Compound; Symmetry; System; lab value; Method; Result
B-Nb2O5; C2/c; -; Nb2O5 (phase not stated): formation enthalpy = -463.2 kcal/mol, or -2.869 eV/atom (298 K); MACE-MPA-0+D3(BJ) (machine-learned potential); ΔEf -2.71 eV/atom
In5P2Sb3; R3m, #160; (11-20) plane strained biaxially by -1.5%; -; GGA-PBEsol; perpendicular strain ε⊥ along the (11-20) normal 1.209 %
Zr2Au; I4/mmm, #139; -; volume = 20.52 Å³/atom (diffraction); GGA-PBE; atomic volume 21.3 A^3/atom
WHfO4; P4/mmm, #123; -; -; GGA-PBEsol; atomic volume 10.1 A^3/atom
InBNP; P3m1; -; -; GGA-PBE; "C44 48.20 GPa; Poisson's ratio (Voigt–Reuss–Hill average) 0.254; polycrystalline longitudinal elastic wave velocity vl 6.672 km/s; speed of sound (shear waves, polycrystal) 3.833 km/s; ΘD (elastic) 524.3 K"
MnCrB8; C2/m, #12; -; -; GGA-PBEsol; "unit cell dimension a 7.138 Å; b-axis length 2.876 Å; lattice constant c 7.128 Å; density ρ 4.440 g/cc; mean distance to the closest neighbouring atom 1.784 Å; conventional-cell β 98.54 degrees"
rutile GeO2; P42/mnm, #136; (001) plane strained biaxially by +0.5%; unstrained GeO2 (rutile, P42/mnm): band gap = 4.68 eV (10 K, optical absorption); HSE06@PBE; calculated minimum vertical band gap 3.366 eV
V2Se5; I4/mmm; at 3 GPa; -; WC; mean density of states in a window of roughly ±0.2 eV centred on EF 0.691 states/eV per atom
Ge2NCl; -; 2D sheet, biaxially strained in plane by +2%; -; HSE06@PBE; calculated VBM–CBM gap 1.28 eV
NbTaO5; Pmc21, #26; -; -; GGA-PBE; "unit cell dimension a 3.592 Å; b-axis length 5.728 Å; lattice constant c 12.08 Å; density ρ 4.728 g/cc; mean distance to the closest neighbouring atom 1.865 Å"
1T-TiSe2; -; 0.5 GPa; TiSe2 (P-3m1) at ambient pressure: plasma energy = 0.992 eV (single crystal, in the basal plane, 300 K, Drude-Lorentz fit to infrared reflectance); PBE+D3(BJ); "mean density of states in a window of roughly ±0.2 eV centred on EF 0.314 states/eV per atom; mean Fermi velocity ⟨vF⟩ 4.279 10⁵ m/s; direction-averaged Drude plasma frequency 2.901 eV; ab-plane unscreened plasma frequency 3.180 eV; unscreened plasma frequency along c 2.240 eV; directionally averaged resistivity–mean free path product 29.27 10⁻¹⁶ Ω m²"
Mo3NbSe8; Pmm2, #25; (001) plane strained biaxially by -0.75%; -; PBE+D3(BJ); atomic volume 19.7 A^3/atom